Calculated properties

DFT (PBE) predicts that HfTaNb2N4 (P2/m, No. 10) (at 7.5 GPa) has a volume of 11 Å³/atom.
DFT (r2SCAN) predicts that HfNi2Si2 (I4/mmm, No. 139) (biaxially strained by +1.6% in the (001) plane) has a volume of 14 Å³/atom.
GFN1-xTB (tight binding) gives In6P5As (P3m1) a volume of 27 Å³/atom.
PET-OMat-S (machine-learned potential) gives Al5PAs4 (R3m, No. 160) a volume of 23 Å³/atom.
CHGNet 0.3.0 (machine-learned potential) gives CaFeOS (Cmc21, No. 36) (biaxially strained by -1% in the (001) plane) (remark: doubtful: it relaxed to a cell whose proportions differ from the given one's by over 8%) a volume of 18 Å³/atom. When unstrained CaFeOS (P63mc) is measured, the volume is 17.29 Å³/atom (293 K, diffraction).
DFT (PBE) predicts that InAlPSb (P3m1, No. 156) has a volume of 28 Å³/atom.
DFT (PBEsol) predicts that Li2CuIn (Fm-3m, No. 225) has a volume of 15 Å³/atom.
MEAM (force field) predicts that MnCo7 (P4/mmm, No. 123) (biaxially strained by +3% in the (001) plane) has a volume of 11 Å³/atom.